{"compound": "IrRbTe2", "space_group": "No. 194", "system": "in the CsIrTe2 lattice", "method": "DFT (PBEsol)", "remark": "doubtful", "static permittivity": 16}
{"compound": "rock-salt CaO", "space_group": "Fm-3m", "system": "+1.8% shear strain between [110] and [001]", "experiment": "unstrained CaO (NaCl type, Fm-3m): static permittivity = 11.8", "method": "r2SCAN+D4", "static permittivity": 14}
{"compound": "ZrBi2SrO6", "space_group": "No. 146", "system": "under 8 GPa pressure", "method": "r2SCAN+D3(BJ)-ATM", "static permittivity": 30}
{"compound": "wolframite-type indium orthotantalate", "system": "-0.5% uniaxial strain parallel to [010]", "method": "DFT (PBEsol)", "static permittivity": 18}
{"compound": "ordered Lu2Si0.5Ge1.5O7", "space_group": "No. 166", "method": "r2SCAN+D3(BJ)", "static permittivity": 18}
{"compound": "AuRbCsP", "space_group": "No. 11", "method": "r2SCAN meta-GGA", "remark": "doubtful", "static permittivity": 13}
{"compound": "Ba4N2HBr", "space_group": "R-3m", "system": "-0.75% biaxial strain in the (0001) plane", "method": "DFT (PBEsol)", "remark": "doubtful", "static permittivity": 80}
{"compound": "Ba2PtH4", "space_group": "I4/mmm", "method": "BLYP+D3(BJ)-ATM", "static permittivity": 14}
{"compound": "WCs2O2S2", "space_group": "No. 15", "system": "-1.5% equibiaxial strain in (001)", "method": "DFT (PBEsol)", "static permittivity": 6}
{"compound": "alpha-zinc pyrovanadate", "system": "+2% equibiaxial strain in (001)", "experiment": "unstrained Zn2V2O7 (C2/c): static permittivity = 9.67 (polycrystal, microwave dielectric measurement)", "method": "DFT (PBEsol)", "static permittivity": 10}
{"compound": "Na4BaAs2", "space_group": "R-3m", "method": "DFT (PBEsol)", "remark": "doubtful", "static permittivity": 23}
{"compound": "SnPtS", "space_group": "No. 29", "method": "r2SCAN meta-GGA", "remark": "doubtful", "static permittivity": 23}